First-principles data

Pb2SeTe [R-3m], -0.5% biaxial strain in the (0001) plane by PET-OMat-S (machine-learned potential) (remark: without LO-TO splitting) => highest Γ-point phonon frequency 121 cm⁻¹
IrPtAl2 [P4/mmm], +3% biaxial strain in the (001) plane, other dimensions held by DFT-PBE (remark: without LO-TO splitting) => highest Γ-point phonon frequency 346 cm⁻¹
Ge5Si [P3m1], +2.25% biaxial strain in the (11-20) plane by DFT-PBE (remark: without LO-TO splitting) => highest Γ-point phonon frequency 364 cm⁻¹
ScNbH2 [Pmmm], +0.8% uniaxial strain along [100] by MACE-MPA-0 (machine-learned potential) (remark: without LO-TO splitting) => highest Γ-point phonon frequency 1343 cm⁻¹
CuAlTi2O6 [R3], +1.2% biaxial strain in the (0001) plane by DFT-r2SCAN (remark: without LO-TO splitting) => highest Γ-point phonon frequency 711 cm⁻¹
cesium tetrachloropalladate(II) [P4/mmm] by DFT-r2SCAN (remark: without LO-TO splitting) => highest Γ-point phonon frequency 313 cm⁻¹
MgScTe2I [I-4m2] by DFT-PBEsol (remark: without LO-TO splitting) => highest Γ-point phonon frequency 279 cm⁻¹
LaYAl2O6 [P4/mmm] by MACE-MPA-0 (machine-learned potential) (remark: without LO-TO splitting) => highest Γ-point phonon frequency 739 cm⁻¹
MoZrTiN3 [P3m1] by SevenNet-0 (machine-learned potential) (remark: without LO-TO splitting) => highest Γ-point phonon frequency 512 cm⁻¹
MnOTe [Imm2] by MACE-MPA-0 (machine-learned potential) (remark: doubtful; without LO-TO splitting) => highest Γ-point phonon frequency 462 cm⁻¹
NaCu2 [Fd-3m] by DFT-PBEsol (remark: doubtful; without LO-TO splitting) => highest Γ-point phonon frequency 248 cm⁻¹
SrB6 [Pm-3m] by DFT-PBEsol (remark: without LO-TO splitting) => highest Γ-point phonon frequency 1237 cm⁻¹
CdZnSSe [Pmm2], +0.8% uniaxial strain along [001] by Stillinger-Weber (force field) (remark: without LO-TO splitting) => highest Γ-point phonon frequency 429 cm⁻¹
SnPb3S4 [Cmmm], at 2 GPa by DFT-PBEsol (remark: without LO-TO splitting) => highest Γ-point phonon frequency 251 cm⁻¹
FeCoNi2 [P-3m1] by PET-OMat-S (machine-learned potential) (remark: without LO-TO splitting) => highest Γ-point phonon frequency 286 cm⁻¹
4H-silicon carbide by PBEsol+D3(BJ) (remark: without LO-TO splitting) => highest Γ-point phonon frequency 925 cm⁻¹; vs measured: SiC (3-layer polytype, F-43m): highest zone-centre phonon 795 cm⁻¹ (Raman)
tantalum pentoxide [Cmmm], -2% uniaxial strain along [010] by PET-OMAD-S (machine-learned potential) (remark: without LO-TO splitting) => highest Γ-point phonon frequency 864 cm⁻¹
NaPb [P4/mmm] by DFT-PBEsol (remark: without LO-TO splitting) => highest Γ-point phonon frequency 160 cm⁻¹
Li2AuP [Cmcm] by PET-OMAD-S (machine-learned potential) (remark: without LO-TO splitting) => highest Γ-point phonon frequency 425 cm⁻¹
Al3PAs2 [I-4m2] by DFT (LDA) (remark: without LO-TO splitting) => highest Γ-point phonon frequency 433 cm⁻¹
NiAs-type MnSe [P63/mmc], -1% uniaxial strain along [1-100] by PET-OMat-S (machine-learned potential) (remark: without LO-TO splitting) => highest Γ-point phonon frequency 185 cm⁻¹
AlGaSb2 [P3m1] by DFT (LDA) (remark: without LO-TO splitting) => highest Γ-point phonon frequency 325 cm⁻¹
indium monotelluride [Fm-3m], at 1 GPa by PET-OMat-S (machine-learned potential) (remark: without LO-TO splitting) => highest Γ-point phonon frequency 73 cm⁻¹
HfZrTaO6 [P3m1] by MACE-MPA-0 (machine-learned potential) (remark: without LO-TO splitting) => highest Γ-point phonon frequency 549 cm⁻¹